* Al4PAs2Sb in R3m, +1% uniaxial strain along [0001]: GW (G₀W₀@PBEsol) theoretical Eg 1.03 eV
* In3Na5O4 in Pmm2, +1% uniaxial strain parallel to [010]: revPBE atomic volume 19.8 A^3/atom
* H3Cu2O3Br in R-3m: r²SCAN density of states within about 0.4 eV of the Fermi energy 0.417 states/eV per atom
* In4Ga2As3Sb3 in Amm2, [100]–[010] shear strain: +6.75%: PBE density of states within about 0.4 eV of the Fermi energy 0.329 states/eV per atom, elastic strain energy 10.74 meV atom⁻¹, shear stress component 1.869 GPa
* Ge2Si3C3Sn2 in R3m: PBEsol (remark: doubtful: the k-mesh, or the interpolation on it, may be too coarse) density of states within about 0.2 eV of the Fermi energy 0.082 states/eV per atom
* marcasite FeS2, (001) biaxial strain, ε = +1%: r²SCAN hole effective mass (harmonic mean over directions) 0.802 mₑ, elastic strain energy 2.879 meV atom⁻¹, mean in-plane stress σ∥ (positive = tensile) 3.559 GPa
* In2ScAlO6 in P4/mmm: PW91 density of states within about 0.2 eV of the Fermi energy 0.356 states/eV per atom
* AlPb2NbO6 in Pmm2: mBJ theoretical Eg 1.92 eV
* ordered In0.25Ga0.25Al0.5N in Cm: PBEsol static εr 10.1
* Sn6S in P-31c, (0001) biaxial strain, ε = +1%: rev-vdW-DF2 (remark: doubtful) elastic strain energy 1.279 meV atom⁻¹
* SnGe3HfSiP8 in Pm: LAK theoretical Eg 0.00 eV
* Fe2PtNi in P2/m, +1.5% uniaxial strain along [010]: PBEsol net magnetic moment μ 1.61 μ_B/atom
* TiNbRu4Al2 in R-3m, (0001) biaxial strain, ε = -0.5%: PBE theoretical Eg 0.00 eV
* Au5CuSn2 in Pmm2: PET-OMat-S (machine-learned potential) (remark: doubtful: it relaxed to a cell whose proportions differ from the given one's by over 8%) atomic volume 19.5 A^3/atom
* cubic BaSnO3: LDA atomic volume 13.7 A^3/atom; vs measured: volume 13.87 Å³/atom (diffraction)
* Mg2Ge2N3Cl3 in R3, +3.6% biaxial strain parallel to (10-10), zero out-of-plane strain: HSE06 theoretical minimum direct band gap 2.879 eV
* Ti5V2C2N5 in R3m, (0001) biaxial strain, ε = +3%: PET-OMAD-S (machine-learned potential) atomic volume 9.5 A^3/atom
* PtSi in Fm-3m: PBE density of states within about 0.2 eV of the Fermi energy 0.436 states/eV per atom, average Fermi velocity 8.995 10⁵ m/s, structural energy difference relative to the Pnma form 347.2 meV atom⁻¹
* MnFeCo6 in Fm-3m, lattice fixed to that of MnFePd6: SevenNet-l3i5 (machine-learned potential) vL (polycrystal) 4.148 km/s, S-wave velocity of the polycrystalline material 2.196 km/s, Debye temperature ΘD from the average sound velocity 297.4 K
* SrCaTiMnO6 in Pmmm, (001) biaxial strain, ε = -1.5%: PBEsol a-axis length 3.768 Å, cell length b 5.280 Å, length of lattice vector c 5.428 Å, ρ 5.021 g/cm3, mean nearest-neighbour distance 2.024 Å, shortest Ti–X distance (X in the first shell) 1.884 Å
* K5CuSe3 in P-62m, +1.5% biaxial strain parallel to (0001), zero out-of-plane strain: PBEsol elastic strain energy 2.171 meV atom⁻¹, mean in-plane stress σ∥ (positive = tensile) 0.687 GPa
* TaW2Ti in Pmmm: PET-MAD-S 1.6 (machine-learned potential) shear modulus (VRH average) 56.83 GPa, isotropic Young's modulus in the Voigt–Reuss–Hill (VRH) scheme 154.7 GPa, Poisson's ratio from the Hill-averaged bulk and shear moduli 0.361, vL (polycrystal) 4.172 km/s, S-wave velocity of the polycrystalline material 1.944 km/s, Debye temperature ΘD from the average sound velocity 256.2 K
* HfV3N4 in Cmmm, lattice fixed to that of HfTi3N4: PBE (remark: doubtful) net magnetic moment μ 0.20 μ_B/atom
* PtNiSi2 in Pmc21, at 10 GPa: PBEsol atomic volume 12.7 A^3/atom
* ordered In0.5Al0.5Sb in P3m1: revPBE (remark: without LO-TO splitting) ω_max(Γ) 296 1/cm
* TiB in Pnma, -1.6% biaxial strain in the (001) plane: PBEsol longest Ti–neighbour distance in the first coordination sphere 2.539 Å, εzz (z normal to the (001) plane) 0.673 %
* HfNbS4, 2D slab, -1% in-plane biaxial strain: r²SCAN density of states within about 0.2 eV of the Fermi energy 0.342 states/eV per atom
* ScGe2SbSe5, 2D slab, +3% in-plane biaxial strain: PBEsol elastic strain energy 13.24 meV atom⁻¹, average in-plane stress (tensile positive) 4.606 N/m
* ordered ZnSe0.875Te0.125 in R3m, -0.75% uniaxial strain parallel to [0001]: PBEsol a-axis length 4.034 Å, length of lattice vector c 78.28 Å, ρ 5.434 g/cm3, mean nearest-neighbour distance 2.442 Å, shortest Se–X distance (X in the first shell) 2.419 Å, longest Se–neighbour distance in the first coordination sphere 2.456 Å
* WTaS3Se in P3m1: PBE+D3(BJ) atomic volume 18.7 A^3/atom
* WS2, 2D slab: PBEsol mean nearest-neighbour distance 2.399 Å, distance between the outermost atomic planes 3.135 Å, a-axis length 3.146 Å, mean distance d_avg of the 6 nearest atoms from the W site 2.399 Å
* ordered Sn0.2Si0.3Ge0.5 in I-4m2: PBEsol second-order elastic constant C44 51.48 GPa, Poisson's ratio from the Hill-averaged bulk and shear moduli 0.237, estimated Vickers hardness (empirical correlation) 6.525 GPa, vL (polycrystal) 5.136 km/s, S-wave velocity of the polycrystalline material 3.014 km/s, Debye temperature ΘD from the average sound velocity 345.3 K